Calculated properties

r²SCAN run on Mn5Ga2Ge (space group I-4m2), -2% biaxial strain in the (001) plane (remark: not the ground state) finished: V/N = 13.7 Å3/atom
rev-vdW-DF2 run on Mo3 Se5 Te3 Ti1 (space group Cm), (100) biaxial strain, ε = +1.5% finished: calculated band gap = 0.00 eV
MS-PBEl run on Al4 Fe1 Ga2 Sc2 (space group I4/mmm), in the Sc2FeAl4Si2 lattice finished: DOS near EF (about ±0.2 eV) = 0.492 states/eV per atom
PET-OMAD-S (machine-learned potential) run on Au2 In4 Sb1 (space group I4mm) (remark: without LO-TO splitting) finished: ω_max(Γ) = 114 cm⁻¹
PET-MAD-S 1.6+D3(BJ) (machine-learned potential) run on Al7 As3 P2 Sb2 (space group R3m) finished: V/N = 23.6 Å3/atom
LDA run on Ti2CoAl4 (space group Cm) finished: DOS near EF (about ±0.2 eV) = 0.742 states/eV per atom
r²SCAN run on Ba2 H3 In3 Sn3 Sr1 (space group R3) finished: E_f = -0.56 eV per atom
r²SCAN+D3(BJ) run on C3H9ISn (space group P21/m) finished: calculated band gap = 4.32 eV
r²SCAN run on N5 Nb2 Ta2 Ti1 (space group P-6m2) finished: ρ = 10.39 g/cc, ⟨dNN⟩ = 2.210 Å, lattice parameter a = 2.940 Å, unit-cell parameter c = 14.22 Å, Ti-site bond length averaged over the 6 nearest neighbours = 2.190 Å
HSE06 run on Ag1 Y1 (space group Cmcm) finished: V/N = 25.0 Å3/atom [lab value: Ag1 Y1 (Pm-3m): volume = 23.70 Å³/atom (diffraction)]
r²SCAN+D3(BJ) run on Mo1 Nb1 S6 W1 (space group P3m1), +1.5% strain applied along the [11-20] axis finished: lattice parameter a = 3.226 Å, unit-cell parameter c = 18.20 Å, ρ = 5.668 g/cc, ⟨dNN⟩ = 2.420 Å, minimum distance from S to its nearest neighbors = 2.406 Å, distance from sulfur to the furthest atom in its first coordination sphere = 2.454 Å
PBEsol run on K2 N6 Ta1 Zr1 (space group P4/mmm), P4/mmm atomic arrangement with 67% mixed pairs finished: V/N = 14.8 Å3/atom